Calculated properties

Crystal  Symmetry  Case  expt.  Method  Theoretical lowest direct bandgap [eV]
Sn3Si3N8  Pm  -  -  HSE06@PBE  2.857
zinc-blende SiGe  F-43m  -  -  hybrid DFT (HSE06)  2.278
Na$_2$TaNbO$_6$  No. 15  -  -  HSE06@PBE  5.956
InAl$_2$As$_3$  No. 156  -  -  PBE0@PBE  2.249
tetragonal perovskite barium titanium oxide  -  -  smallest direct gap = 3.05 eV (tetragonal, single crystal, 298 K, from k^2 extrapolation, optical absorption edge)  GW (G0W0 from PBE)  3.660
4H-carborundum  -  biaxial ε$_∥$ = +1%, (11-20) plane  unstrained SiC (3C, F-43m): smallest direct gap = 5.8 eV (X5v-X1c critical point transition, assigned with band calculation, reflectivity)  GFN1-xTB (tight binding)  3.063
MgHf$_2$O$_5$  No. 63  -  -  DFT (PBE)  5.043
HfTiSe$_6$  -  two-dimensional crystal  -  hybrid DFT (HSE06)  0.684
Cd$_3$HgTe$_4$  No. 8  biaxial ε$_∥$ = -1%, (010) plane  Cd0.75Hg0.25Te (alloy, F-43m): optical gap = 1.03 eV (film, electrodeposited, annealed at 300 C, optical absorption)  HSE06@PBE  1.025
hexagonal lanthanum(III) oxide  No. 164  -  La2O3 (C-form, Ia-3): optical gap = 5.6 eV (film, onset of strong absorption, UV absorption edge)  PBEsol0  6.147
BiGaO$_3$  No. 148  keeping the BiInO$_3$ lattice  -  revPBE  1.383
CaMgH4  P21/m  -0.75% biaxial strain in the (010) plane  -  HSE06@PBE  4.236
Na3Ag2Cl5  C2/m  -  -  PBE+D3  2.689
Zn$_6$SeS$_2$Te$_3$  No. 157  -  -  HSEsol  1.249
MgCdS2  R-3m  -  -  HSE06@PBE  2.591
InAlPSb  No. 156  keeping the InAlAsSb lattice  -  r2SCAN+D3(BJ)  0.254
MgAl2O4  Pnma  -  -  DFT (PBE)  4.699
Mo2SeTe3  P3m1  +1.5% biaxial strain in the (0001) plane, other dimensions held  -  HSE06@PBE  1.306
Pb2ZrSnO6  I4/m  at 16 GPa  -  HSE06@PBE  3.362
InGa2AlO6  R3  -3% uniaxial strain along [11-20]  -  HSE06@PBE  4.404
Cd2SnGeO6  R3  at 4 GPa  -  BLYP  0.923
B2AsSb  R3m  -  -  HSE06@PBE  2.011
ScAlIn$_2$O$_6$  No. 146  -4.5% [0001] uniaxial strain  -  DFT (PBE)  2.657
aluminium tantalate  No. 12  -  -  DFT (PBEsol)  4.378
GeSi3  R3m  +3% biaxial strain in the (0001) plane, other dimensions held  -  hybrid DFT (HSE06)  1.118
diphosphorus triselenide  -  two-dimensional crystal, uniaxial ΔL/L$_0$ = +2% along the in-plane direction orthogonal to a shortest lattice vector  -  DFT (PBEsol)  1.935
In$_2$AlAsSb$_2$  No. 156  biaxial ε$_∥$ = +3%, (0001) plane  -  hybrid DFT (HSE06)  0.208
TiSi$_2$O$_6$  No. 21  biaxial ε$_∥$ = +1.5%, (001) plane  -  hybrid DFT (HSE06)  5.984
SiGe3O8  C2  +1% uniaxial strain along [010]  -  DFT (PBE)  3.875
fluorite-type strontium dichloride  -  biaxial ε$_∥$ = -2%, (001) plane  unstrained SrCl2 (Fm-3m): band gap = 7.5 eV (Cl K and L2)  GW (G0W0 from PBE)  7.813
RbCuH$_2$O$_2$  No. 5  keeping the KCuH$_2$O$_2$ lattice  -  hybrid DFT (HSE06)  4.619
Cd$_2$ZnTe$_3$  No. 156  biaxial ε$_∥$ = -1.2%, (0001) plane  -  DFT (LDA)  0.336